Simulation summary

| Compound | Symmetry | Case | measured | Theory | Remark | Result |
|---|---|---|---|---|---|---|
| Ag11CuSn4 | Pmm2 | +1.2% biaxial strain in the (001) plane | - | PET-MAD-S 1.6 (machine-learned potential) | - | E_strain 1.466 meV per atom; avg. in-plane stress (+ = tension) 1.031 GPa |
| trigonal Sn₅Si₃ | P3m1, #156 | at 2 GPa | - | GFN1-xTB (tight binding) | - | volume per atom 28.1 Å3/atom |
| monoclinic Sn₃Si₂GeO₁₂ | P2, #3 | at 5 GPa | - | DFT-PBE | - | CBM effective mass 0.37 m_e |
| rhombohedral MgHfO₃ (magnesium hafnate) | R32, #155 | - | - | DFT-PBEsol | - | Voigt–Reuss–Hill shear modulus 77.70 GPa; VRH-averaged elastic modulus E 201.7 GPa; elastic stiffness c11 286.7 GPa; elastic stiffness c12 132.0 GPa; elastic stiffness c13 101.6 GPa |
| Zr₂AlN MAX phase | - | -1% equibiaxial strain in (0001) | - | DFT-PBE | - | volume per atom 16.3 Å3/atom |
| orthorhombic YReOs₂Si₂ | Cmmm, #65 | - | - | SCAN | doubtful: it includes the strain energy of another functional's geometry | formation energy from the elements -0.43 eV/atom |
| monoclinic Pb₃Ti₂SnO₉ | Cm, #8 | uniaxial ε_[001] = -3%, ε_⊥ = 0 | - | BLYP | - | E_strain 5.737 meV per atom; uniaxial stress (tension positive) -4.087 GPa |
| Cd2MnO4 | Fmmm | at 7.5 GPa | - | revPBE | - | maximum atom-resolved spin moment 2.186 μB |
| SnGeSeTe | - | sheet, uniaxially strained in-plane by -0.8%, normal to a shortest lattice vector | - | DFT-PBE | doubtful | VBM depth below vacuum 3.88 eV |
| body-centered cubic palladium | - | - | - | GFN1-xTB (tight binding) | - | energy relative to fcc 21.09 meV per atom |
| monoclinic KCrAs₂S₇ | C2, #5 | - | - | DFT-PBEsol | - | minimum first-shell distance around S 2.163 Å; longest S bond length in the first coordination shell 2.386 Å |
| monoclinic Pb₂RuSnO₆ | C2/m, #12 | - | - | DFT-PBEsol | - | volume per atom 12.9 Å3/atom |
| monoclinic LiAgF₂ | Cm, #8 | uniaxial strain ∥ [100]: -1.6% | - | PET-MAD-S 1.6 (machine-learned potential) | - | volume per atom 11.6 Å3/atom |
| WC-type molybdenum phosphide | - | - | - | WC | - | density of states within about 0.2 eV of the Fermi energy 0.407 states/eV per atom; Fermi-surface average of v_F 6.008 10⁵ m/s |
| monoclinic Pb₅Sn₅S₆Te₄ | Cm, #8 | -2.4% equibiaxial strain in (100) | - | PET-OMAD-S (machine-learned potential) | - | volume per atom 26.7 Å3/atom |
| cubic Fe₃HgC | Pm3̄m, #221 | - | - | DFT-PBE | - | magnetic moment 1.28 μB per atom |
| hexagonal potassium antimonide | - | - | volume = 42.02 Å³/atom (diffraction) | DFT-r2SCAN | - | volume per atom 43.0 Å3/atom |
| orthorhombic WTiO₄ | Cmmm, #65 | uniaxial strain ∥ [001]: +0.5% | - | DFT-PBE | - | volume per atom 11.0 Å3/atom |
| L21 NbFe₂Al | - | -1.5% equibiaxial strain in (001) | - | DFT-PBE | - | calculated density 7.612 g/cm^3; average nearest-neighbor distance ⟨d_NN⟩ 2.541 Å; minimum first-shell distance around Al 2.541 Å; longest Al bond length in the first coordination shell 2.541 Å; ε_⊥ (normal to the (001) plane) 1.038 % |
| TaSi3C3Sn | R3m | - | - | vdW-DF-cx | - | formation energy from the elements 0.12 eV/atom |
| NbSiC2 | P3m1 | - | - | DFT-PBEsol | - | volume per atom 12.1 Å3/atom |
| orthorhombic LaLuO₃ (lanthanum lutetium oxide) | Pnma, #62 | -0.8% equibiaxial strain in (010) | - | DFT-PBEsol | - | E_strain 1.894 meV per atom; avg. in-plane stress (+ = tension) -2.472 GPa |
| tetragonal SnVGe₂ | P4̄m2, #115 | same cell size and shape as SnSiGe₂ | - | DFT-PBEsol | - | density of states within about 0.2 eV of the Fermi energy 0.731 states/eV per atom; Fermi-surface average of v_F 2.390 10⁵ m/s; degree of spin polarisation around E_F 73.08 %; maximum atom-resolved spin moment 0.885 μB |
| tetragonal AlNbO₄ (aluminium niobate) | P4̄2₁m, #113 | - | - | DFT-PBEsol | - | calculated density 4.826 g/cm^3; average nearest-neighbor distance ⟨d_NN⟩ 1.885 Å; cell length a 4.702 Å; c lattice constant 5.723 Å; average nearest-neighbor distance at the 6-coordinate Nb site 1.972 Å |
| trigonal Y₂InN₃ | P3̄m1, #164 | - | - | DFT-PBE | - | volume per atom 14.1 Å3/atom |
| cubic Rb₂AuInBr₆ | Fm3̄m, #225 | - | - | DFT-PBE | without LO-TO splitting | highest-frequency Γ mode without LO–TO splitting 150 cm⁻¹ |
| trigonal MgIn₂HfO₆ | P3̄m1, #164 | uniaxial ε_[112̄0] = +2.25%, ε_⊥ = 0 | - | DFT-r2SCAN | - | CBM effective mass 0.33 m_e |
| HfSe2 | - | sheet, -0.5% biaxial strain in its plane | - | PET-OMAD-S (machine-learned potential) | - | E_strain 0.575 meV per atom; mean in-plane 2D stress (positive = tensile) -0.495 N/m |
| Ge2SiN4 | Cc | +3.38% shear strain between [010] and [001] | - | GLLB-SC | doubtful | hole effective mass (harmonic mean over directions) 1.388 m_e |
| CuPt-ordered In₂PAs | - | +1.5% equibiaxial strain in (0001) | - | PW91 | - | volume per atom 29.0 Å3/atom |
| trigonal In₂BAs₃ | P3m1, #156 | +1% equibiaxial strain in (0001) | - | DFT-PBE | - | calculated band gap 0.00 eV |
| Nb2TiTaO8 | Pmmm | - | - | DFT-PBE | - | density of states within about 0.4 eV of the Fermi energy 0.491 states/eV per atom |